- wurtzite AlAs [P63mc]: DFT-PBEsol volume 23.0 Å³ per atom [measured: AlAs (F-43m): volume 22.67 Å³/atom (diffraction)]
- monoclinic Nb₆C₅(110) surface, thickness t = 13.5 Å: DFT-PBEsol density of states within about 0.2 eV of the Fermi level 0.433 states/eV per atom
- orthorhombic platinum digermanide [Pnnm], with +1% equibiaxial strain applied parallel to (100): DFT-PBEsol density of states within about 0.4 eV of the Fermi level 0.400 states/eV per atom
- monoclinic TiPtSe₃Te [Pm]: optB88-vdW density of states within about 0.2 eV of the Fermi level 0.175 states/eV per atom
- trigonal MgCd₂Cl₆ [P-31m], sheet, 3-layer-thick film: PBE+D3(BJ) electron affinity 4.06 eV
- tetragonal PbSnO₂ [I-4m2]: vdW-DF2 theoretical band gap 0.69 eV
- CoFe, (010) film, thickness ≈ 12 Å, indexed as {110} in the underlying cubic cell, Mn substituted for the outermost Fe: DFT-PBE density of states within about 0.2 eV of the Fermi level 0.930 states/eV per atom, spin polarisation near the Fermi level -41.79 %, largest spin moment on one atom 3.175 μB
- monoclinic HfWO₅ [Pm]: DFT-PBEsol hole mass (harmonic mean over directions) 2.155 m_e
- Ti4CN [I-4m2], (100) surface, 4.2 Å film: DFT-PBE (remark: doubtful: it includes the strain energy of another functional's geometry) surface energy 1.94 J/m²
- monoclinic ordered W₀.₅Mo₀.₅S₁.₅Se₀.₅ [Cm], point defect Fe_Mo (next to 5 S and 1 Se), substituted fraction x = 1/4: r2SCAN+D3(BJ) substitution energy 3.14 eV
- trigonal ordered Mg₀.₂₅Cd₀.₅Zn₀.₂₅S [P3m1]: PET-OMAD-S (machine-learned potential) lowest optical phonon at the zone centre (negative if imaginary) 34.63 cm⁻¹
- MnP-type PdSi [Pnma]: DFT (LDA) energy of formation -0.60 eV per atom [measured: formation enthalpy -57.8 kJ/mol, or -0.3 eV/atom]